Calculated properties

| formula | symmetry | case | theory | remark | result | observed |
|---|---|---|---|---|---|---|
| AgAlO2 | I-42d | - | DSH | - | theoretical energy gap 3.5 eV | AgAlO2 (Pna21): optical gap = 2.8 eV (give or take 0.1, at an unstated temperature, by diffuse reflectance, on a powder) |
| trigonal S<sub>7</sub>SeSn<sub>3</sub>V | P3m1, No. 156 | - | rVV10 | - | cell length a 3.687 Å; c-axis lattice parameter 23.13 Å; density 4.333 g cm⁻³; mean distance to the closest neighbouring atom 2.583 Å | - |
| Ba2IrPtIn4 | Amm2 | - | r2SCAN meta-GGA | - | cell volume per atom 27 Å³/atom | - |
| orthorhombic S<sub>8</sub>TaVW<sub>2</sub> | Imm2, No. 44 | - | r2SCAN meta-GGA | doubtful: it includes the strain energy of another functional's geometry | enthalpy of formation -1.0 eV per atom | - |
| AuCl3 | P21/c | +0.5% biaxial strain in the (001) plane | r²SCAN+D3(BJ) | - | theoretical energy gap 1.4 eV | - |
| CdBiAsO5 | P-1 | - | SCAN+rVV10 | doubtful: it includes the strain energy of another functional's geometry | enthalpy of formation -1.4 eV per atom | - |
| Sc2H2FBr3 | P3m1 | +2.25% shear strain between [11-20] and [0001] | r²SCAN+D3(BJ) | - | theoretical energy gap 3.2 eV | - |
| tetragonal AuNi<sub>5</sub>Pt<sub>4</sub> | P4/mmm, No. 123 | - | EAM (force field) | - | lowest zone-center optical phonon frequency (negative if imaginary) 38.80 cm^-1 | - |
| NiAuPd3In | P-6m2 | - | PBEsol+DMFT | - | theoretical energy gap 0.0 eV | - |
| hexagonal Ga<sub>3</sub>Ge<sub>2</sub>RuY<sub>3</sub> | P-62m, No. 189 | - | DFT (PBEsol) | without LO-TO splitting | highest Γ-point phonon frequency 223 cm^-1 | - |
| orthorhombic CrGa<sub>2</sub>O<sub>8</sub>Te | Cmmm, No. 65 | +1.2% equibiaxial strain in (001) | r2SCAN meta-GGA | doubtful: two programs disagree under PBEsol | strain energy 3.314 meV per atom | - |
| Pb3HgTe4 | P4/mmm | at 2 GPa | DFT (PBEsol) | - | R(589 nm) 66.74 %; RI at 193 nm 1.357; extinction coefficient k at 193 nm 1.870 | - |
| tetragonal AlLa<sub>2</sub>Li<sub>3</sub>Sn<sub>4</sub> | P-4m2, No. 115 | using the La<sub>2</sub>Ag<sub>3</sub>AlSn<sub>4</sub> cell parameters | DFT (PBEsol) | - | mean distance to the closest neighbouring atom 2.838 Å; avg. 1NN shell distance (Li site) 2.734 Å | - |
| tetragonal O<sub>6</sub>SrTi<sub>2</sub>Zr | P4/mmm, No. 123 | - | DFT (PBEsol) | - | cell volume per atom 11 Å³/atom | - |
| tetragonal ordered TiMnIrGa<sub>0.5</sub>Al<sub>0.5</sub> | P-4m2, No. 115 | - | DFT-LDA | - | C13 182.1 GPa; C33 354.5 GPa; C44 131.1 GPa; highest spin moment of any atom 0.957 μB; magnetocrystalline anisotropy energy E<sub>MCA</sub> (positive favors an easy axis) 0.001 meV per atom; MAE per unit volume (positive for easy-axis anisotropy) 0.017 MJ/m³ | - |
| tetragonal Cl<sub>4</sub>Cs<sub>2</sub>I<sub>2</sub>W | I4/mmm, No. 139 | - | PET-MAD-S 1.6 (machine-learned potential) | - | enthalpy of formation -1.4 eV per atom | - |